{"formula": "AuAgCu2", "sg": "P4/mmm, #123", "xc": "DFT-PBEsol", "lowest optical phonon frequency at Γ (imaginary shown as negative) [1/cm]": 103.1}
{"formula": "RbYSTe", "sg": "R3m, #160", "case": "in the unit cell of CsYSTe", "xc": "DFT (r2SCAN)", "static dielectric constant κ": 13}
{"formula": "InGa2Al2As5", "sg": "Imm2, #44", "xc": "PBE0", "calculated band gap Eg [eV]": 2.2}
{"formula": "HfMnCoRh", "sg": "F-43m, #216", "xc": "DFT-PBEsol", "elastic stiffness coefficient c12 [GPa]": 163.3, "elastic stiffness coefficient c44 [GPa]": 89.14, "largest on-site spin moment [Bohr magnetons]": 3.589, "ν (Hill average)": 0.357, "polycrystalline P-wave velocity [km/s]": 4.769, "aggregate shear-wave velocity VS [km/s]": 2.248}
{"formula": "ZnPbAs2", "sg": "R3m, #160", "xc": "DFT-PBEsol", "average volume per atom [Å3/atom]": 26}
{"formula": "PdAl", "sg": "Pmmn", "case": "on the lattice of NiAl", "xc": "DFT (r2SCAN)", "calculated band gap Eg [eV]": 0.0}
{"formula": "SiN2", "sg": "Pa-3, #205", "case": "uniaxially strained by +1% along [110]", "xc": "r2SCAN+D3(BJ)", "lowest optical phonon frequency at Γ (imaginary shown as negative) [1/cm]": 416.7, "average high-frequency dielectric constant": 5.201, "direction-averaged n(0)": 2.281}
{"formula": "Ba2AuCuP2", "sg": "P-6m2, #187", "xc": "DFT-PBEsol", "average volume per atom [Å3/atom]": 24}
{"formula": "monoclinic indium vanadate", "sg": "C2/m, #12", "xc": "DFT (r2SCAN)", "average volume per atom [Å3/atom]": 14, "observed": "InVO4 (Cmcm): volume = 13.53 Å³/atom (diffraction)"}
{"formula": "AuCuAg", "sg": "P3m1", "xc": "vdW-DF-cx", "remark": "doubtful", "Fermi velocity averaged over the Fermi surface [10⁵ m/s]": 10.84}
{"formula": "purple plague (AuAl2)", "sg": "Fm-3m", "xc": "DFT (r2SCAN)", "cell parameter a [Å]": 6.010, "volumetric mass density [g/cm3]": 7.677, "⟨dNN⟩ [Å]": 2.603, "observed": "a = 5.995 Å (C1), density = 7.5 g/cm³ (C1)"}
{"formula": "BaBO3", "sg": "P1, #1", "case": "at p = 3 GPa", "xc": "GW (G0W0@HSE06)", "calculated band gap Eg [eV]": 6.1}
{"formula": "ordered MgS0.5Se0.5", "sg": "R-3m, #166", "case": "(0001) plane strained biaxially by +0.5%", "xc": "optB88-vdW", "E_strain [meV per atom]": 0.450, "average in-plane normal stress (+ tensile, − compressive) [GPa]": 0.725}
{"formula": "PdRu7Si4", "sg": "I-42m, #121", "case": "in the unit cell of PdPt7Si4", "xc": "DFT (r2SCAN)", "lowest optical phonon frequency at Γ (imaginary shown as negative) [1/cm]": 104.4}
{"formula": "LaCoP", "sg": "I41md, #109", "case": "+1.6% biaxial (001) strain at constant perpendicular cell length", "xc": "r2SCAN+SOC", "N(E) within ~0.2 eV of EF [states/eV per atom]": 1.038, "E_strain [meV per atom]": 7.654, "average in-plane normal stress (+ tensile, − compressive) [GPa]": 3.869}
{"formula": "ZrTi2CuCd2", "sg": "I4/mmm, #139", "case": "in the unit cell of ZrTi2CuIn2", "xc": "MACE-MPA-0 (machine-learned potential)", "remark": "without LO-TO splitting", "highest phonon wavenumber at q = 0 (without LO–TO splitting) [1/cm]": 194}